Computed values

Crystal & Space group & Case & measured & Functional & Result \\
\hline
tetragonal Au1 Li2 Sn2 & I4$_{1}$/amd & - & - & r2SCAN & net moment 0.00 μB per atom \\
cubic Gd1 O6 Ra2 W1 & Fm$\bar{3}$m & - & - & r²SCAN+U & energy of formation -3.05 eV per atom \\
rhombohedral F20 Hg7 Mn3 & R$\bar{3}$m & - & - & a learned potential, on a structure that the potential relaxed and DFT didn't & volume by a learned potential, on a structure that it relaxed and DFT didn't 13.02 Å³ per atom; formation energy by a learned potential, on a structure that it relaxed and DFT didn't -1.952 eV per atom; energy above rivals by a learned potential, on a structure that it relaxed and DFT didn't -4 meV per atom \\
cubic Li3 O4 V1 & P$\bar{4}$3n & - & Li3 O4 V1 (Pmn21): volume = 10.65 Å³/atom (diffraction) & r2SCAN & volume 10.2 Å³ per atom \\
BaThS6 & Pm-3 & - & - & HSE06 & volume 22.1 Å³ per atom \\
orthorhombic Au1 I1 Te2 & Pmma & - & volume = 30.24 Å³/atom (diffraction) & r²SCAN+rVV10 & volume 31.0 Å³ per atom \\
trigonal Be4 C4 Hf1 Sc1 & P$\bar{3}$m1 & - & - & r²SCAN+rVV10 & energy of formation -0.47 eV per atom \\
orthorhombic As2 Ir4 K1 & Cmmm & - & - & r2SCAN & net moment 0.00 μB per atom \\
NiWN2 & P-6m2 & - & - & PBE & net moment 0.00 μB per atom \\
rhombohedral Ca2 O6 Ta1 Y1 & R3 & - & - & r2SCAN & shear modulus 62 GPa; Young's modulus 160 GPa \\
rhombohedral La1 Rh1 Te1 & R3m & - & - & r2SCAN & net moment 0.00 μB per atom \\
PuNbC2 & I41/amd & - & - & r2SCAN & calculated band gap 0.00 eV \\
trigonal Eu1 Ge2 & P$\bar{3}$m1 & - & - & r2SCAN & shear modulus 27 GPa; Young's modulus 70 GPa \\
monoclinic La2 Li1 O6 Rh1 & P2$_{1}$/c & double counting: following, kelvin: 600 & - & PBEsol+DMFT at 600 K & magnetic ions' share of the states at the poorer edge of the gap by DMFT, taken as 0 if there is no gap or a wide band sets it 0.0 % \\
orthorhombic Pd1 Sn3 & Cmce & - & - & PBE & energy of formation -0.28 eV per atom \\
La2CoSnO6 & P21/c & - & - & r²SCAN+U & largest atomic moment 2.62 μB; magnetisation 0.00 T; lead of parallel spins over the best other order -5 meV per magnetic atom \\
triclinic Au1 Br6 Fe1 K2 & P$\bar{1}$ & - & - & r²SCAN+rVV10 & density 4.66 g/cm³; energy above competing phases 76 meV/atom; cohesive energy 3.00 eV/atom \\
Li2MnBeP2 & P4/nmm & - & - & r²SCAN+rVV10 & net moment 0.00 μB per atom \\
tetragonal Co1 F6 Pd1 Rb2 & P4/mmm & - & - & r²SCAN+U & density 5.00 g/cm³; energy above competing phases 6 meV/atom \\
cubic Ce3 Si1 & Pm$\bar{3}$m & - & - & r2SCAN & energy of formation -0.41 eV per atom \\
SrBiO2I & I4mm & - & - & r²SCAN+rVV10 & calculated least direct gap 2.78 eV \\
tetragonal BiOI & - & - & - & r²SCAN+D4 & energy of formation -1.08 eV per atom \\
rhombohedral H2 K3 P1 Zn1 & R3m & - & - & DD-r²SCANH with spin-orbit coupling & excess of the least direct gap over the band gap by DD-r2SCANH 0.07 eV \\
rhombohedral Cd4 Cs1 Sb3 & R$\bar{3}$m & - & - & r²SCAN+rVV10 & density 6.04 g/cm³; energy above competing phases 23 meV/atom; cohesive energy 2.07 eV/atom; states at Fermi level 0.03 per eV per atom \\
monoclinic As3 Cd2 I1 & C2/c & - & - & PBE & energy of formation -0.22 eV per atom \\
vacancy-ordered double perovskite Rb$_{2}$PtBr$_{6}$ & - & - & - & an optimally tuned hybrid (PBE-based, with a spin-orbit correction) & calculated excess of the least direct gap over the band gap, by the optimally tuned hybrid 0.11 eV \\
monoclinic S2 Sb2 Se1 & P2$_{1}$ & - & - & r²SCAN+rVV10 & energy above competing phases 46 meV/atom \\
Nd2CuO4-type La$_{2}$PdO$_{4}$ & - & - & - & PBE & bulk modulus 125 GPa \\
Cs3SnF5 & Pm & - & - & PBEsol, Reuss's bound at 300 K & Reuss bulk modulus at 300 K by PBEsol 13.3 GPa \\
hexagonal Nb1 O3 Ti2 & P$\bar{6}$2m & - & - & r2SCAN & density 6.11 g/cm³; energy above competing phases 137 meV/atom; cohesive energy 6.55 eV/atom; states at Fermi level 0.60 per eV per atom \\
ScIr3B2 & P-62m & - & - & r2SCAN & net moment 0.00 μB per atom \\
Ti6Sb2N & P-3m1 & - & - & r2SCAN & density 6.29 g/cm³; cohesive energy 5.03 eV/atom; states at Fermi level 0.945 per eV per atom \\